{"formula": "SrSnP", "sg": "P4/nmm", "case": "(100) surface, 4.3 Å film", "xc": "PET-OMAD-S (machine-learned potential)", "surface energy [J/m²]": 0.7}
{"formula": "NbO", "sg": "Pm3̄m", "case": "(110) slab, 13.8 Å thick film", "xc": "DFT (r2SCAN)", "surface energy [J/m²]": 2.4}
{"formula": "Li4SSe", "sg": "R-3m", "case": "(11-20) surface, 8.3 Å film", "xc": "PET-OMat-S (machine-learned potential)", "surface energy [J/m²]": 0.4}
{"formula": "ordered In₀.₅Ga₀.₅Sb", "sg": "P3m1", "case": "(112̄0) slab, 6.8 Å thick film", "xc": "PBEsol+D3", "remark": "doubtful: it includes the strain energy of another functional's geometry", "surface energy [J/m²]": 0.6}
{"formula": "CoNi4", "sg": "C2/m", "case": "(001) surface, 15.7 Å film", "xc": "DFT (r2SCAN)", "remark": "doubtful: it includes the strain energy of another functional's geometry", "surface energy [J/m²]": 2.6}
{"formula": "SnCSi₆", "sg": "R3m", "case": "(112̄0) slab, 3.7 Å thick film", "xc": "r²SCAN+rVV10", "remark": "doubtful: it includes the strain energy of another functional's geometry", "surface energy [J/m²]": 1.1}
{"formula": "CoNiSi₂", "sg": "P2₁", "case": "(001) slab, 13.4 Å thick film", "xc": "DFT (PBE)", "surface energy [J/m²]": 1.2}
{"formula": "rhombohedral perovskite CsGeBr₃", "case": "(112̄0) slab, 8.0 Å thick film", "xc": "SevenNet-0 (machine-learned potential)", "surface energy [J/m²]": 0.0}
{"formula": "CdHg₂STe₂", "sg": "P3m1", "case": "(112̄0) slab, 4.5 Å thick film", "xc": "DFT (PBE)", "surface energy [J/m²]": 0.1}
{"formula": "ordered W₀.₅Mo₀.₅Si₂", "sg": "Cmmm", "case": "(010) slab, 7.9 Å thick film", "xc": "DFT (PBE)", "surface energy [J/m²]": 2.3}
{"formula": "Co3Al8", "sg": "C2/m", "case": "(100) surface, 4.0 Å film", "xc": "PET-OMat-S (machine-learned potential)", "surface energy [J/m²]": 1.4}
{"formula": "ordered Hf₀.₅Zr₀.₅N", "sg": "P6̄m2", "case": "(112̄0) slab, 9.4 Å thick film", "xc": "DFT (PBEsol)", "surface energy [J/m²]": 2.8}
{"formula": "cubic AlSb", "case": "(110) slab, 6.5 Å thick film", "xc": "DFT (PBE)", "surface energy [J/m²]": 0.6}
{"formula": "CoWP", "sg": "Pnma", "case": "(100) surface, 5.8 Å film", "xc": "DFT (PBE)", "surface energy [J/m²]": 2.8}
{"formula": "MgCd₂S₃", "sg": "Pmn2₁", "case": "(100) slab, 4.1 Å thick film", "xc": "DFT (r2SCAN)", "surface energy [J/m²]": 0.5}
{"formula": "ordered In₀.₅Ga₀.₅As", "sg": "R3m", "case": "(112̄0) slab, 6.3 Å thick film", "xc": "DFT (PBE)", "surface energy [J/m²]": 0.5}
{"formula": "zinc blende GaN", "case": "(110) slab, 6.4 Å thick film", "xc": "PET-OMAD-S (machine-learned potential)", "surface energy [J/m²]": 1.9}
{"formula": "Ag₃In", "sg": "C2/m", "case": "(100) slab, 10.1 Å thick film", "xc": "DFT (r2SCAN)", "remark": "doubtful: it includes the strain energy of another functional's geometry", "surface energy [J/m²]": 0.7}
{"formula": "ordered In₀.₄Ga₀.₆As", "sg": "Cm", "case": "(010) slab, 4.1 Å thick film", "xc": "MACE-MPA-0+D3(BJ) (machine-learned potential)", "surface energy [J/m²]": 0.7}
{"formula": "bcc Mo", "case": "(111) slab, 6.3 Å thick film", "experimental value": "Mo (Im-3m): mean surface energy = 3 J/m²", "xc": "spline MEAM (force field)", "surface energy [J/m²]": 3.2}
{"formula": "cubic CdF₂", "case": "(111) slab, 15.9 Å thick film", "xc": "DFT (PBE)", "surface energy [J/m²]": 0.3}
{"formula": "Ru2GeSi", "sg": "P21", "case": "(001) surface, 4.8 Å film", "xc": "PET-MAD-S 1.6 (machine-learned potential)", "surface energy [J/m²]": 2.3}
{"formula": "rock-salt LaAs", "sg": "Fm-3m", "case": "(001) surface, 15.3 Å film", "xc": "DFT (r2SCAN)", "surface energy [J/m²]": 0.6}
{"formula": "BiInS₃", "sg": "P2₁/m", "case": "(010) slab, 5.8 Å thick film", "xc": "PET-OMat-S (machine-learned potential)", "surface energy [J/m²]": 0.4}